Sc2Te2Se in Cc, #9 | rSCAN | theoretical direct band gap: 0.820 eV
CaAg4P2 in Cmmm | GGA-PBEsol | E_form: -0.35 eV per atom
chalcopyrite MgSiAs2 in I-42d | r²SCAN | isotropic shear modulus μ (Hill approximation): 32.60 GPa | VRH Young's modulus: 84.04 GPa | C11: 106.7 GPa | C12: 46.18 GPa | C13: 54.59 GPa | C33: 77.59 GPa
KMg4PAs2 in P4/mmm | optPBE-vdW | bulk modulus B: 30 GPa
2H-vanadium(IV) selenide in P6_3/mmc, #194 | LDA | total magnetic moment per atom: 0.16 μ_B/atom
CoSn2 (cobalt distannide) in I4/mcm, #140, +3% uniaxial strain along [110] | LDA | mean atomic volume: 17.6 Å³ per atom; vs observed: unstrained CoSn2 (I4/mcm): volume 18.42 Å³/atom (diffraction)
Sn2Ge2S2TeSe in Pm, #6 | v2-sregTM | theoretical band gap Eg: 0.91 eV
MgZnO2 in P4/mmm, #123, +1% uniaxial strain along [110], other dimensions held | SCAN+rVV10 | E_strain: 0.906 meV per atom | stress along the uniaxial loading direction (positive for tension): 3.124 GPa
In2Al2PBi3 in R3m, #160 | PET-OMAD-S (machine-learned potential) | mean atomic volume: 31.4 Å³ per atom
V2In in I4/mmm, #139 | HSE | mean atomic volume: 15.7 Å³ per atom
LaIr2SiAs in I4mm, #107 | r²SCAN | ab-plane electron-phonon resistivity at 300 K: 52.23 micro-ohm cm | phonon contribution to the c-axis resistivity at 300 K: 21.25 micro-ohm cm | λe-ph: 0.431 | conduction-electron mean free path at 300 K: 6.327 nm
CoNi3Te4O4 in I4mm, #107 | r²SCAN | total magnetic moment per atom: 0.24 μ_B/atom
Zr2SnS5Se in P3m1, #156, at 2 GPa | PET-OMAD-S+D3(BJ) (machine-learned potential) | frequency of the lowest Γ-point optical mode (negative values denote imaginary frequencies): 38.90 cm^-1
SrCaY2Au4Zn4 in C2/m, #12, +1.2% biaxial strain in the (001) plane | GGA-PBEsol | mean atomic volume: 21.8 Å³ per atom
CoSi2 (cobalt disilicide) in P4/mmm, #123 | r²SCAN | ρ_calc: 5.147 g/cm^3 | average nearest-neighbor distance ⟨dNN⟩: 2.336 angstrom | a-axis lattice constant: 2.702 angstrom | unit-cell edge length c: 5.087 angstrom | mean distance d_avg of the 8 nearest atoms from the Co site: 2.357 angstrom; vs observed: CoSi2 (C1, Fm-3m): density 4.98 g/cm³
SrSnO3 (strontium tin oxide) in Imma, #74 | HSE | E_form: -2.31 eV per atom